Simulation summary

We ran GGA-PBEsol on CaLa2S4 [I-42d, No. 122] and found that its lowest optical phonon at the zone centre (negative if imaginary) is 91.76 cm⁻¹, its mean electronic relative permittivity is 7.863, its long-wavelength refractive index (mean over directions) is 2.804 and its birefringence (extraordinary less ordinary index) is 0.013. Experimentally, CaLa2S4 (I-43d) has a refractive index of 2.6 (single crystal, long-wavelength electronic limit n_inf, extrapolated).
When MgBi2SnO6 [Cm, No. 8] is calculated with GGA-PBE, the volume is 14 Å³/atom.
We ran SCAN on L12 ZrIr3 and found that its volume is 15 Å³/atom. In the lab, it shows a volume of 15.29 Å³/atom (diffraction).
We ran r²SCAN on Se [P3121, No. 152] (remark: doubtful: it relaxed to a cell whose proportions differ from the given one's by over 8%) and found that its volume is 29 Å³/atom. Experimentally, it has a volume of 27.10 Å³/atom (diffraction).
When AgBiNCl [R3m, No. 160] is calculated with GGA-PBE (remark: doubtful: it includes the strain energy of another functional's geometry), the formation energy is 0.2 eV/atom.
We ran PBE0@PBE on MgZnAl4O8 [F-43m] (+2.25% biaxial strain in the (001) plane, other dimensions held) and found that its calculated band gap is 6.5 eV.
When a 2D sheet of AlNbAs2Br2 (under an in-plane biaxial strain of +1.6%) is calculated with HSE06@PBE (remark: doubtful), the electron affinity is 4.6 eV.
When tetragonal BaC2 is calculated with GW (G0W0 from PBE), the calculated smallest direct gap is 4.174 eV.
We ran PBE+U on Pb2SnZr3O9 [P-3m1, No. 164] (with the lattice vectors of Pb2SnTi3O9) and found that its hole mass (harmonic mean over directions) is 0.378 m_e.
When Heusler Ni2MnSn is calculated with LDA (VWN), the density of states within about 0.2 eV of the Fermi level is 0.693 states/eV per atom, the mean Fermi velocity is 4.262 10⁵ m/s, the spin polarisation near the Fermi level is -27.40 % and the largest spin moment on one atom is 3.435 μB.
We ran GGA-PBE on La3NbO7 [Cmcm, No. 63] (+3% isotropic strain within the (001) plane) and found that its energy relative to the unstrained cell is 18.12 meV/atom and its mean in-plane stress, positive in tension is 6.231 GPa.
When CuGaS2 [P3m1, No. 156] (-2% isotropic strain within the (0001) plane) is calculated with GGA-PBEsol, the lattice constant a is 3.652 Å, the lattice constant c is 6.209 Å, the density is 4.572 g/cm³ and the longest distance from S to its first shell of neighbours is 2.361 Å. When unstrained CuGaS2 (gallite, I-42d) is measured, the density is 4.36 g/cm³.
When Hg3Al2S6 [R3, No. 146] is calculated with SevenNet-l3i5 (machine-learned potential), the shear modulus (Hill average) is 14.64 GPa, the Young's modulus (Hill average) is 38.61 GPa, the elastic constant C11 is 54.53 GPa, the elastic constant C12 is 25.80 GPa, the elastic constant C13 is 24.17 GPa and the elastic constant C33 is 63.52 GPa.
We ran PET-OMat-S (machine-learned potential) on MoW2NbC4 [Pmm2, No. 25] (at p = 5 GPa) and found that its volume is 11 Å³/atom.
When a 2D sheet of BiSbSe3 (under an in-plane biaxial strain of +2.4%) is calculated with GGA-PBEsol, the mean distance to the nearest neighbour is 2.868 Å, the height between the outermost atoms is 6.739 Å, the shortest distance from Bi to its first shell of neighbours is 2.856 Å and the longest distance from Bi to its first shell of neighbours is 3.066 Å.
We ran PBE+U on LuFeO3 [Cc, No. 9] and found that its formation energy is -2.9 eV/atom.
When TiTa [P4/mmm, No. 123] is calculated with GGA-PBEsol, the volume is 17 Å³/atom.
When HgF2 [Fm-3m] (at 2.5 GPa) is calculated with GGA-PBEsol, the lowest optical phonon at the zone centre (negative if imaginary) is 208.0 cm⁻¹.
When MgGeN2 [P3m1] (-2.25% biaxial strain in the (0001) plane) is calculated with PBE+D3(BJ), the lowest optical phonon at the zone centre (negative if imaginary) is 147.7 cm⁻¹.
We ran GFN1-xTB (tight binding) on InGa2As3 [P63mc] and found that its volume is 25 Å³/atom.
When NaMgAs [P4/nmm, No. 129] (+1.2% isotropic strain within the (001) plane) is calculated with PBE+D3(BJ), the lowest optical phonon at the zone centre (negative if imaginary) is 100.5 cm⁻¹.
We ran GGA-PBE on NdCo4C [P6/mmm, No. 191] and found that its volume is 12 Å³/atom.
When K3Sb2Cl9 [P321, No. 150] is calculated with PET-OMAD-S (machine-learned potential), the formation energy is -1.4 eV/atom.
We ran GGA-PBE on ScAlN2 [P4/mmm, No. 123] and found that its elastic constant C33 is 372.7 GPa and its elastic constant C44 is 198.9 GPa.